First-principles data

LuNi2P2C (I4/mmm); GGA-PBE; enthalpy of formation -0.51 eV/atom
Cd3SSe2 (I-4m2); GGA-PBE; enthalpy of formation -0.62 eV/atom
NbW3Si8 (C2/m); GGA-PBE; enthalpy of formation -0.37 eV/atom
Rb2CdSnBr6 (P4/mmm); PET-OMat-S (machine-learned potential); enthalpy of formation -1.32 eV/atom
NiSn (Pnma); DFT-LDA (remark: doubtful: it includes the strain energy of another functional's geometry); enthalpy of formation -0.27 eV/atom; vs observed: NiSn (phase not stated): formation enthalpy = -62.7 kJ/mol (298 K)
Ta2TiCN2 (Pm); GGA-PBE; enthalpy of formation -0.89 eV/atom
WTiIr2Co4 (Amm2); GGA-PBE (remark: doubtful: it includes the strain energy of another functional's geometry); enthalpy of formation -0.26 eV/atom
SmYO2F2 (R3m); SevenNet-0 (machine-learned potential); enthalpy of formation -3.84 eV/atom
TiSiC2 (P63mc); GGA-PBE (remark: doubtful: it includes the strain energy of another functional's geometry); enthalpy of formation -0.11 eV/atom
K4Cd2CS2 (P4/mmm); DFT-LDA (remark: doubtful: it includes the strain energy of another functional's geometry); enthalpy of formation -0.09 eV/atom
Ni2AlAs (Pmn2_1); r²SCAN; enthalpy of formation -0.41 eV/atom
ZrVC2 (R-3m); r²SCAN (remark: doubtful: it includes the strain energy of another functional's geometry); enthalpy of formation -0.71 eV/atom
GeSi2 (Cm); r²SCAN (remark: doubtful: it includes the strain energy of another functional's geometry); enthalpy of formation 0.01 eV/atom
NbW7 (P2/m); PET-MAD-S 1.6 (machine-learned potential); enthalpy of formation -0.02 eV/atom
ZrHfO4 (P2/c); MACE-MPA-0 (machine-learned potential); enthalpy of formation -3.62 eV/atom
Ni2MnIn (P42/mmc); GGA-PBEsol (remark: doubtful: it includes the strain energy of another functional's geometry); enthalpy of formation 0.01 eV/atom; vs observed: Ni2MnIn (Fm-3m): formation enthalpy = -98 kJ/mol, or -0.254 eV per atom (give or take 0.021, by direct reaction calorimetry)
β-cristobalite-type germania (I-42d); MACE-MPA-0+D3(BJ) (machine-learned potential); enthalpy of formation -1.81 eV/atom; vs observed: GeO2 (phase not stated): formation enthalpy = -560.8 kJ/mol
K2HgSnCl6 (P4/mmm); DFT-LDA (remark: doubtful: it includes the strain energy of another functional's geometry); enthalpy of formation -1.35 eV/atom
ScBN2 (R3m); PET-OMat-S (machine-learned potential); enthalpy of formation -0.67 eV/atom
PbSi2CGe2 (P3m1); GGA-PBE (remark: doubtful: it includes the strain energy of another functional's geometry); enthalpy of formation 0.30 eV/atom
Be3Cd2Zn2Te7 (R3m); r²SCAN (remark: doubtful: it includes the strain energy of another functional's geometry); enthalpy of formation -0.45 eV/atom
CuAu-ordered GaAlN2; DFT-LDA (remark: doubtful: it includes the strain energy of another functional's geometry); enthalpy of formation -1.28 eV/atom
TiV2NbO8 (C2/m); GGA-PBEsol (remark: doubtful: it includes the strain energy of another functional's geometry); enthalpy of formation -2.68 eV/atom
Nb4AsP3 (C2); r²SCAN; enthalpy of formation -1.02 eV/atom